Relaxed structures from a DFT study of SiGe (F-43m) with Mn on 6.25% of the Si sites (1.5×10²¹ cm⁻³); ordered alloy, periodic array of neutral dopants, at the undoped r2SCAN lattice

They can include metastable forms, forms that only their symmetry keeps from distorting, and reference structures, such as a clean host or a free molecule. Many lattices were held, and may come from another functional.

A doped cell (Ge16MnSi15, net moment 3 μB), relaxed in r2SCAN on the undoped crystal's lattice:
{"group": "I-43m", "cell": {"a": 11.094}, "sites": [["Ge", "8c", 0.1279, 0.1279, 0.8721], ["Ge", "24g", 0.1243, 0.1243, 0.3747], ["Mn", "2a", 0, 0, 0], ["Si", "6b", 0, 0, 0.5], ["Si", "24g", 0.0003, 0.2507, 0.7493]]}
